| formula | symmetry | system | functional | remark | result | expt. |
|---|---|---|---|---|---|---|
| BaZrO3 | I4/mcm | - | HSE06 | - | atomic volume 15 Å3/atom | BaZrO3 (Pm-3m): volume = 14.73 Å³/atom (diffraction) |
| RbBeF3 | P212121 | (001) face, 12.5 Å film | HSEsol | - | valence band maximum below the vacuum level 8.9 eV | - |
| Sr2NiCuAs2 | P-6m2 | neutral copper antisite on the arsenic site (next to 3 Ni), 24-atom cell | MS2 | doubtful | N(E) within ~0.4 eV of EF 0.380 states/eV per atom | - |
| Zn7S6Se | R3m | neutral S vacancy (site 4 of 6), 42-atom cell, from the pure elements | SevenNet-l3i5 (machine-learned potential) | - | formation energy 3.9 eV | - |
| Au2Cu3InSn6 | R-3 | (11-20) surface, 7.5 Å film | HSE12s | - | WF 4.4 eV | - |
| Ba5Sr2Ca5 | C2/m | scandium substitutional on strontium, 1 in 6 | HSE06 | - | N(E) within ~0.4 eV of EF 1.222 states/eV per atom | - |
| HfZrS4 | C2/c | neutral native sulfur interstitial, 36-atom cell, from the pure elements | rVV10 | - | formation energy 1.2 eV | - |
| Hf2Zr2C3 | P-1 | boron substitutional on carbon (next to 3 Hf and 3 Zr), 1 in 12 | PBEsol | - | N(E) within ~0.4 eV of EF 0.343 states/eV per atom | - |
| In7GaP4As4 | Pmm2 | neutral indium antisite on the phosphorus site (next to 1 Ga and 3 In), 32-atom cell, from the pure elements | LDA | doubtful: it includes the strain energy of another functional's geometry | formation energy 1.7 eV | - |
| Mg3TiRh4 | P4/mmm | platinum substitutional on rhodium, 1 in 16 | PBEsol | - | ΔE_sub -0.8 eV | - |
| Ni8Cu3 | C2/m | - | HSE06 | - | highest spin magnetic moment among all atomic sites 0.929 μB | - |
| Sr2SnS3Se | Ama2 | neutral tin antisite on the strontium site (7-fold site), 28-atom cell, from the pure elements | optB88-vdW | doubtful: it includes the strain energy of another functional's geometry | formation energy 3.8 eV | - |
| Co2PtNi2 | C2/m | - | PBEsol | - | unit-cell parameter a 7.945 Å; cell parameter along the b axis 3.576 Å; lattice constant c 5.641 Å; mass density 12.48 g/cm³; average nearest-neighbor distance 2.463 Å; β angle of the conventional unit cell 134.4 deg | - |
| SrCuBiS3 | P21/m | (010) face, 3.9 Å film | r2SCAN | - | surface energy per unit area 0.5 J/m^2 | - |
| AgSn2InTe4 | P2/m | - | PBEsol | - | N(E) within ~0.4 eV of EF 0.369 states/eV per atom | - |
| TiNbMo2N4 | P-6m2 | - | MACE-MPA-0 (machine-learned potential) | - | compression modulus 356 GPa | - |
| BaLa2Te4 | Cmcm | antimony substitutional on tellurium (next to 2 Ba and 2 La), 1 in 16 | HSE06 | - | theoretical largest spacing between adjacent energy levels near the Fermi level 0.854 eV; theoretical energy separation between the highest filled and lowest empty states 0.854 eV; net magnetic moment of the simulation cell (spin only) 1 μB; highest spin magnetic moment among all atomic sites 0.505 μB | - |
| RuPtAl2 | P4/mmm | nickel substitutional on platinum, 1 in 8 | HSE06 | - | N(E) within ~0.4 eV of EF 0.124 states/eV per atom | - |
| Y5Ir4Ni | P4/mmm | - | SevenNet-0 (machine-learned potential) | - | lowest optical phonon frequency at Γ (imaginary shown as negative) 28.76 cm^-1 | - |
| ScIn3S6 | P21/m | (010) face, 5.7 Å film | vdW-DF2 | doubtful: it includes the strain energy of another functional's geometry | surface energy per unit area 0.3 J/m^2 | - |
| SrPdBi2O6 | R3 | Cu substituting for Pd, 1 in 4 | PBEsol | doubtful | theoretical largest spacing between adjacent energy levels near the Fermi level 0.451 eV | - |
| TiIr8 | I4/mmm | (110) face, 17.2 Å film | LDA | - | N(E) within ~0.2 eV of EF 1.145 states/eV per atom | - |
| Co3Sn4 | R-3m | - | r²SCAN+rVV10 | - | N(E) within ~0.2 eV of EF 0.749 states/eV per atom | - |
| AlSbSe4 | C2/m | - | r²SCAN+D3(BJ) | - | unit-cell parameter a 12.54 Å; cell parameter along the b axis 3.708 Å; lattice constant c 6.378 Å | - |